Simulation summary

PBE run on SnSi3Ge4 (space group Amm2), -3% biaxial strain in the (010) plane finished: volume = 22.8 A^3/atom
rSCAN run on NaPSeTe (space group P3m1, #156), at 3 GPa finished: calculated band gap = 0.15 eV
PBE+U run on lithium iron phosphate (space group Pnma, #62) finished: net magnetization = 0.00 Bohr magnetons per atom [observed: saturation moment per atom = 0.6286 μB (orthorhombic olivine, single crystal, in a saturating field, 5 K, pulsed-field magnetization)]
LDA run on BeBrCl (space group Pbam, #55), -1% uniaxial strain along [001] finished: directional harmonic mean hole mass ⟨1/m_h*⟩⁻¹ = 2.237 m_0
PBEsol run on CuCoGe2 (space group Pmn21, #31), -0.5% biaxial strain in the (100) plane finished: density of states within about 0.2 eV of the Fermi energy = 0.393 states/eV per atom, strain energy per atom = 0.330 meV per atom, avg. in-plane stress (+ = tension) = -0.677 GPa
PET-MAD-S 1.6+D3(BJ) (machine-learned potential) run on VTaNa2O6 (space group Fm-3m, #225), at 12 GPa finished: volume = 10.6 A^3/atom
GW (G0W0 from LDA) run on cubic hafnium oxide (space group Fm-3m, #225) finished: calculated band gap = 5.62 eV [observed: HfO2 (monoclinic, P21/c): band gap = 5.7 eV]
PBE run on SnTaTe4, 2D sheet finished: avg. NN distance r_NN = 2.838 Å, separation of the outermost nuclei along the surface normal = 3.490 Å, unit cell dimension a = 3.804 Å, b-axis lattice constant = 7.445 Å, average nearest-neighbor distance at the 3-coordinate Te site = 2.918 Å
PBEsol run on cubic potassium hexachlorostannate (space group Fm-3m, #225), +2% uniaxial strain along [111], other dimensions held finished: calculated band gap = 2.39 eV
r²SCAN run on alpha-NiS (space group P63/mmc), started as P63mc finished: density of states within about 0.2 eV of the Fermi energy = 0.640 states/eV per atom, avg. Fermi velocity v_F = 3.402 10⁵ m/s, relative total energy (P-3m1 phase taken as zero) = 0.00 meV per atom
LDA run on ZnCdO2 (space group P3m1, #156) (remark: doubtful: it includes the strain energy of another functional's geometry) finished: relative total energy (R3m phase taken as zero) = -5.87 meV per atom
PBEsol run on Ga2TaScAs2 (space group F222, #22), +0.5% biaxial strain in the (100) plane finished: unit cell dimension a = 5.070 Å, b-axis lattice constant = 8.797 Å, unit-cell edge length c = 9.010 Å, theoretical density = 8.515 g/cm^3, avg. NN distance r_NN = 2.678 Å, shortest center-to-vertex distance in the Ta coordination polyhedron = 2.706 Å